Simulation summary

Calculations on CrNbS₄ (chromium niobium sulfide) in P-6m2 (at p = 6 GPa) with r2SCAN (remark: doubtful) yield a density of states N(E) averaged over approximately E_F ± 0.2 eV of 0.441 states/eV per atom.
With LDA, we obtain for Sn₂TaS₄Se₂ in P-3m1 a density of states N(E) averaged over approximately E_F ± 0.2 eV of 0.257 states/eV per atom.
With LAK, we obtain for intermetallic AuCu₃Sn₄ in P2/m a density of states N(E) averaged over approximately E_F ± 0.2 eV of 0.286 states/eV per atom.
Calculations on NbTiWSi₆ (niobium titanium tungsten silicide) in P2 with optB88-vdW yield a density of states N(E) averaged over approximately E_F ± 0.2 eV of 0.358 states/eV per atom.
With PW91, we obtain for orthorhombic WB (at p = 10 GPa) a density of states N(E) averaged over approximately E_F ± 0.2 eV of 0.388 states/eV per atom and a ⟨v_F⟩ of 6.834 10⁵ m/s.
With PBE, we obtain for HfZr₂WC₄ (hafnium zirconium tungsten carbide) in Cm ([001] axis strained by +1%, remaining dimensions unchanged) a density of states N(E) averaged over approximately E_F ± 0.2 eV of 0.296 states/eV per atom.
With PBE, we obtain for Sr₂NaCBr in P4mm (+0.75% axial strain in the [100] direction) a density of states N(E) averaged over approximately E_F ± 0.2 eV of 0.310 states/eV per atom, an E(ε) − E(0) of 0.069 meV per atom and a σ (uniaxial, tension positive) of 0.121 GPa.
With LAK, we obtain for fluorite-type Ga₂Pt (using the PtAl₂ cell parameters) a density of states N(E) averaged over approximately E_F ± 0.2 eV of 0.346 states/eV per atom and a ⟨v_F⟩ of 11.52 10⁵ m/s.
Calculations on HfTi₂CN₂ in Imm2 with LDA (VWN) yield a density of states N(E) averaged over approximately E_F ± 0.2 eV of 0.363 states/eV per atom.
With PW91, we obtain for intermetallic Ni₃Pt in Pm-3m (using the Ni₃Fe cell parameters) a density of states N(E) averaged over approximately E_F ± 0.2 eV of 1.566 states/eV per atom, a spin polarization near E_F of -58.12 % and a maximum local spin moment of 0.634 μ_B.
Calculations on TaMoS₄ (tantalum molybdenum sulfide) in P-6m2 (+2.4% isotropic strain within the (0001) plane) with LDA yield a density of states N(E) averaged over approximately E_F ± 0.2 eV of 0.412 states/eV per atom.
With PBE, we obtain for beta-AlLi in Fd-3m (+2% axial strain in the [001] direction) a density of states N(E) averaged over approximately E_F ± 0.2 eV of 0.173 states/eV per atom, a ⟨v_F⟩ of 5.793 10⁵ m/s, an E(ε) − E(0) of 0.622 meV per atom and a σ (uniaxial, tension positive) of 0.685 GPa.
With PBEsol, we obtain for intermetallic W₄Mo₃ in Fmm2 (ε_biax = -1.5% in the (001) plane, all other strains zero) a density of states N(E) averaged over approximately E_F ± 0.2 eV of 0.534 states/eV per atom, an E(ε) − E(0) of 16.55 meV per atom and an average in-plane normal stress (+ tensile, − compressive) of -11.52 GPa.
Calculations on HfTaNbC₃ (hafnium tantalum niobium carbide) in P3m1 (-2% axial strain in the [0001] direction) with PBE yield a density of states N(E) averaged over approximately E_F ± 0.2 eV of 0.268 states/eV per atom, an E(ε) − E(0) of 6.916 meV per atom and a σ (uniaxial, tension positive) of -9.084 GPa.
With WC, we obtain for famatinite-type Cu₃AsSe₄ a density of states N(E) averaged over approximately E_F ± 0.2 eV of 0.303 states/eV per atom.
Calculations on ZrSnTe₄ (zirconium tin telluride) in P-3m1 with rVV10 yield a density of states N(E) averaged over approximately E_F ± 0.2 eV of 0.410 states/eV per atom.
With PBEsol, we obtain for TiMo₂CrB₄ (titanium molybdenum chromium boride) in Amm2 (+1% isotropic strain within the (100) plane) a density of states N(E) averaged over approximately E_F ± 0.2 eV of 0.528 states/eV per atom, a spin polarization near E_F of 11.06 % and a maximum local spin moment of 0.620 μ_B.
Calculations on Sr₂TiNbO₆ (strontium titanium niobium oxide) in P4/mmm with LDA yield a density of states N(E) averaged over approximately E_F ± 0.2 eV of 0.189 states/eV per atom.
Calculations on TiSnTe₄ (titanium tin telluride) in P3m1 with LDA yield a density of states N(E) averaged over approximately E_F ± 0.2 eV of 0.604 states/eV per atom.
Calculations on intermetallic TaNiAl₂ in I-4m2 (+2% axial strain in the [110] direction) with PW91 yield a density of states N(E) averaged over approximately E_F ± 0.2 eV of 0.752 states/eV per atom and a ⟨v_F⟩ of 3.130 10⁵ m/s.
With PBEsol, we obtain for W₂NbCN₂ in P-6m2 a density of states N(E) averaged over approximately E_F ± 0.2 eV of 0.293 states/eV per atom, a Drude ħω_p (rms average over x, y and z) of 4.649 eV, an unscreened plasma energy in the basal plane of 4.730 eV, a Drude plasma energy ħω_p along the c axis of 4.482 eV, a bulk resistivity × MFP, directional mean of 12.28 10⁻¹⁶ Ω m² and an ab-plane ρ × λ of 12.10 10⁻¹⁶ Ω m².
Calculations on CoNiSi₂ (cobalt nickel silicide) in Pmn2₁ with revTPSS yield a density of states N(E) averaged over approximately E_F ± 0.2 eV of 0.344 states/eV per atom.
Calculations on intermetallic Hf₃Zr in Pmm2 (-1.2% isotropic strain within the (010) plane) with r2SCAN yield a density of states N(E) averaged over approximately E_F ± 0.2 eV of 0.690 states/eV per atom and a ⟨v_F⟩ of 3.760 10⁵ m/s.
Calculations on B₄N₃As in Cm (using the B₄N₃P cell parameters) with PBE yield a density of states N(E) averaged over approximately E_F ± 0.2 eV of 0.025 states/eV per atom.
Calculations on CoAgSi₂ (cobalt silver silicide) in Pmn2₁ (using the CoAgGe₂ cell parameters) with PBE yield a density of states N(E) averaged over approximately E_F ± 0.2 eV of 0.422 states/eV per atom.
With PBEsol, we obtain for intermetallic Ni₃Au₂Cd₃ in Pmmm (+0.8% isotropic strain within the (001) plane) (remark: doubtful) a density of states N(E) averaged over approximately E_F ± 0.2 eV of 0.422 states/eV per atom.
Calculations on intermetallic TiRu₂Ag in P4/mmm with PBE yield a density of states N(E) averaged over approximately E_F ± 0.2 eV of 1.163 states/eV per atom and a ⟨v_F⟩ of 3.094 10⁵ m/s.
Calculations on Fe₃NiB₂ (iron nickel boride) in Fmm2 (under +1.12% shear between [001] and [100]) with LDA yield a density of states N(E) averaged over approximately E_F ± 0.2 eV of 0.614 states/eV per atom, a spin polarization near E_F of -15.56 % and a maximum local spin moment of 2.179 μ_B.
With PBEsol, we obtain for VLiOS in P3m1 (remark: doubtful) a density of states N(E) averaged over approximately E_F ± 0.2 eV of 0.290 states/eV per atom.
As measured, InSb (F-43m) has a shear modulus of 22.1 GPa (isotropic average of measured elastic constants). As measured, InSb (zincblende, F-43m) has a Young's modulus of 61.9 GPa (isotropic polycrystal average). With r2SCAN, we obtain for rock-salt InSb in Fm-3m a density of states N(E) averaged over approximately E_F ± 0.2 eV of 0.610 states/eV per atom, a ⟨v_F⟩ of 9.639 10⁵ m/s, a Hill shear modulus of 20.06 GPa, an E_VRH of 53.67 GPa, a C11 of 119.1 GPa and a C12 of 23.05 GPa.
With r2SCAN, we obtain for full-Heusler Co₂MnSi a density of states N(E) averaged over approximately E_F ± 0.2 eV of 0.282 states/eV per atom, a ⟨v_F⟩ of 5.630 10⁵ m/s, a spin polarization near E_F of 99.27 %, a Hill shear modulus of 128.0 GPa, an E_VRH of 325.7 GPa and a C11 of 352.6 GPa.
Calculations on Ti₂CrSi₆ (titanium chromium silicide) in C222 with WC yield a density of states N(E) averaged over approximately E_F ± 0.2 eV of 0.360 states/eV per atom.